We ran GGA-PBEsol on Sc2In2AlN5 in R3m (on the lattice of Sc2Ga2AlN5) and found that its static ε_r is 24.3.
When LaPdGeN in P4/nmm is calculated with r²SCAN, the computed energy gap is 0.00 eV.
We ran MS-B86bl on tetragonal Pd₃FeCu₂ in P4/mmm and found that its average volume per atom is 13.4 A^3/atom.
When monoclinic Ba₂MgIn₃ in Cm is calculated with r2SCAN+SOC, the electronic density of states near the Fermi level (within about 0.2 eV) is 0.485 states/eV per atom.
When Ga3AlPN3 in Pm is calculated with MACE-MPA-0 (machine-learned potential), the average volume per atom is 13.4 A^3/atom.
When LaCo2Ga2B in P4/mmm is calculated with LDA, the magnetic moment is 0.22 μB per atom.
When LiKHgTe in F-43m is calculated with HSE, the enthalpy of formation is -0.68 eV per atom.
We ran GGA-PBEsol on Ge3Si in R-3m and found that its computed energy gap is 0.27 eV.
When rhombohedral Na₃Ag₃Sb₂ in R-3m (+1% uniaxial deformation along [0001]) is calculated with r2SCAN0, the average volume per atom is 26.3 A^3/atom.
We ran r²SCAN on tetragonal CdAgCu in I4mm and found that its resistivity ρ at 300 K is 4.6 μΩ·cm.
When tetragonal LaIrAsO in P4/nmm is calculated with r²SCAN, the average volume per atom is 18.2 A^3/atom.
When orthorhombic SrAg₂GaGe in Imm2 is calculated with HSE, the softest optical mode frequency at q = 0 (negative if unstable) is 51.27 cm-1.
When tetragonal K₂MgHfTe₄ in I-42m is calculated with HSE, the computed minimum direct energy gap is 2.597 eV.
When monoclinic Ag₃Tl₃TeSe₅ in Cm is calculated with GGA-PBEsol, the longitudinal wave speed c_L in a polycrystal is 3.249 km s⁻¹, the polycrystalline transverse sound velocity is 1.572 km s⁻¹ and the θ_D from elastic constants is 184.1 K.
When tetragonal CdAl₂O₄ in P-42m is calculated with AFQMC, the cohesive energy is 5.357 eV per atom.
We ran PET-OMAD-S (machine-learned potential) on VMo in Fd-3m and found that its softest optical mode frequency at q = 0 (negative if unstable) is 227.5 cm-1.
We ran PET-OMAD-S (machine-learned potential) on tetragonal Mg₂La₂Sb₂N in I4/mmm and found that its average volume per atom is 23.3 A^3/atom.
When rhombohedral ordered In₀.₅Ga₁.₅NAs in R3m is calculated with r2SCAN+SOC, the average volume per atom is 17.9 A^3/atom.
When tetragonal ordered BaMg₀.₅Zn₀.₅Ge in P-4m2 is calculated with SG4, the electronic density of states near the Fermi level (within about 0.4 eV) is 0.200 states/eV per atom, the highest Γ-point phonon frequency of the simulation cell is 268.6 cm-1 and the BaMgGe–BaZnGe mixing energy (P4/nmm endmembers as reference) is 10.17 meV/atom.
We ran r²SCAN on orthorhombic ordered Cd₀.₂₅Hg₀.₇₅Se₀.₅Te₀.₅ in Cmm2 (keeping the MgHg₃Se₂Te₂ lattice) and found that its nearest-neighbor distance averaged over all atoms is 2.703 Å and its avg. NN distance at the Cd site (4 neighbors) is 2.735 Å.
When orthorhombic SrPtO₃ in Cmcm is calculated with optB88-vdW (remark: doubtful), the directionally averaged hole effective mass (harmonic mean) is 1.996 m₀.
When TaN (P6/mmm) is measured, the volume is 11.31 Å³/atom (diffraction). When cubic TaN in Pm-3m is calculated with optPBE-vdW, the average volume per atom is 12.9 A^3/atom.
We ran GGA-PBEsol on hexagonal YCuP in P-6m2 and found that its softest optical mode frequency at q = 0 (negative if unstable) is 144.7 cm-1, its phonon-limited basal-plane resistivity at 300 K is 25.52 μΩ·cm, its ρ_c (phonon-limited, 300 K) is 34.63 μΩ·cm, its λ_ep is 0.381 and its electron mean free path at 300 K is 5.372 nm.
We ran GGA-PBEsol on rhombohedral InB₄NP₄ in R3m and found that its conduction-band effective mass is 0.37 m₀.